{"compound": "Li2Mg3Ge2Se8", "space_group": "P-4", "method": "r²SCAN", "enthalpy of formation [eV per atom]": -0.99}
{"compound": "LiCa2CeSeS3", "space_group": "Cmcm", "method": "r²SCAN", "enthalpy of formation [eV per atom]": -2.19}
{"compound": "Sc3BO6", "space_group": "Pnma", "method": "r²SCAN", "enthalpy of formation [eV per atom]": -3.53}
{"compound": "Tb3ScS6", "space_group": "Ia-3", "method": "r²SCAN", "enthalpy of formation [eV per atom]": -2.34}
{"compound": "ordered BeGeAs0.5P1.5", "space_group": "Pc", "method": "r²SCAN", "enthalpy of formation [eV per atom]": -0.31}
{"compound": "Li7Ag2As3", "space_group": "Cc", "method": "r²SCAN", "enthalpy of formation [eV per atom]": -0.61}
{"compound": "wollastonite-type calcium metagermanate", "method": "r²SCAN", "enthalpy of formation [eV per atom]": -2.52, "experiment": "formation enthalpy = -1280 kJ/mol (298 K, thermochemical tables)"}
{"compound": "LiAlC", "space_group": "P63mc", "method": "r²SCAN", "enthalpy of formation [eV per atom]": -0.06}
{"compound": "Sr2LaW2N6", "space_group": "I4/mmm", "method": "r²SCAN", "enthalpy of formation [eV per atom]": -1.21}
{"compound": "Er4Mg3Si2", "space_group": "P2/m", "method": "r²SCAN", "enthalpy of formation [eV per atom]": -0.40}
{"compound": "Na3Ni2TaO6", "space_group": "C2/m", "method": "r2SCAN+U+rVV10", "enthalpy of formation [eV per atom]": -2.11}
{"compound": "YMn4Al7Te16", "space_group": "P-4", "method": "HSE06", "enthalpy of formation [eV per atom]": -0.68}